First-principles data

orthorhombic NiGe in Pnma, (010) surface, 8.6 Å film by DFT (r2SCAN) → average DOS within approximately ±0.2 eV of the Fermi level 0.478 states/eV per atom
AuZr2 in I4/mmm, (001) surface, 5.7 Å film by DFT (PBE) → WF 3.87 eV
FeCoNi₂ intermetallic in Pmmm, (110) slab, d_slab = 6.0 Å by PW91 → WF 4.88 eV
HgZnS₂ (mercury zinc sulfide) in P3m1, (11-20) slab, d_slab = 3.9 Å by DFT (PBE) → CBM depth below vacuum 3.81 eV
MgPb₃I₈ (magnesium lead iodide) in P2/m by PET-MAD-S 1.6+D3(BJ) (machine-learned potential) → volume 40.5 Å³/atom
SiGe₂N₄ in Imma by DFT (PBEsol) → highest phonon frequency at q = 0 for the cell used in the calculation 873.0 cm⁻¹, enthalpy of mixing ΔH_mix from the Fd-3m end members Si₃N₄ and Ge₃N₄ -9.646 meV per atom
Ca₃La₃Pb₂ intermetallic in R-3m by PBE+D3 → average DOS within approximately ±0.4 eV of the Fermi level 0.825 states/eV per atom
orthorhombic ruthenium diboride by DFT (PBEsol) → volume 8.8 Å³/atom; vs experiment: volume = 8.97 Å³/atom (diffraction)